Calculated properties

Formula	Space group	Case	Theory	V/N [Å3/atom]	experimental value
In4AuAgCa6	#139	-	HISS	27.6	-
Zr3SiSe	#63	-	HSE12	20.4	-
L12 TaIr3	Pm-3m	at 8 GPa	DFT-PBEsol	14.4	TaIr3 (Pm-3m) at ambient pressure: volume 14.70 Å³/atom (diffraction)
Rh2AlSi2	C2/m	-	DFT-HSE06	14.2	-
IrCa2	#225	-	DFT-r2SCAN	26.7	-
D03 WTa3	-	-	SOGGA	17.0	-
PbIn2	#12	-	DFT-PBEsol	27.2	-
LaAuPdGe2	I-4m2	-	DFT-PBEsol	19.6	-
AgLaOSe	#129	+2% uniaxial strain along [001]	DFT-r2SCAN	20.3	-
Mg3ZnO4	P4/mmm	-3% uniaxial strain along [100]	rigid-ion Morse (force field)	9.3	-
TaPTe	#12	-	DFT-HSE06	19.4	-
Be2Cd4STe5	#156	-	PET-OMAD-S (machine-learned potential)	28.7	-
ordered Ge0.5Si0.5C	#160	at 10 GPa	GFN1-xTB (tight binding)	11.6	-
Bi2SSe2	#166	-	optB86b-vdW	27.8	-
TaNbWC3	Fmm2	-	MACE-MPA-0 (machine-learned potential)	11.1	-
rocksalt CdSe	-	-	mBEEF	23.3	CdSe (P63mc): volume 28.05 Å³/atom (diffraction)
NbTe2	#160	-	optB88-vdW	28.6	NbTe2 (C2/m): volume 26.20 Å³/atom (diffraction)
W3S8O	#65	at 6 GPa	DFT-HSE06	24.4	-
Mo	Im-3m	+1.6% biaxial strain in the (110) plane	DFT (LDA)	15.4	unstrained Mo (Im-3m): volume 15.59 Å³/atom (diffraction)
IrSiGe	#31	-	DFT-HSE06	16.1	-
ordered InSb0.75P0.25	#8	-	r²SCAN+rVV10	32.2	-
In2Ga2N3As	#8	-	PET-OMat-S (machine-learned potential)	16.5	-
Al4GaPAs4	#44	-	DFT-r2SCAN	22.4	-
In2LiAgSe4	#82	-	DFT-PBEsol	26.5	-
GaLiSSe	#24	-3% biaxial strain in the (010) plane	SevenNet-0 (machine-learned potential)	21.6	-
K2MgH3F	Immm	at 6 GPa	DFT-PBEsol	13.2	-
Al2BaSe2Te2	#66	-	DFT-r2SCAN	33.0	-
Pt2MoSe4Te2	#12	-	rVV10	24.3	-
Ga2In2N3Sb	#6	-	PET-OMat-S (machine-learned potential)	17.6	-
Al8P4As3Sb	#156	-	DFT-PBEsol	22.3	-
In2CaTe4	#66	-	PET-OMAD-S (machine-learned potential)	32.9	-
ordered AlAs0.2Sb0.8	#119	-	DFT-r2SCAN	28.1	-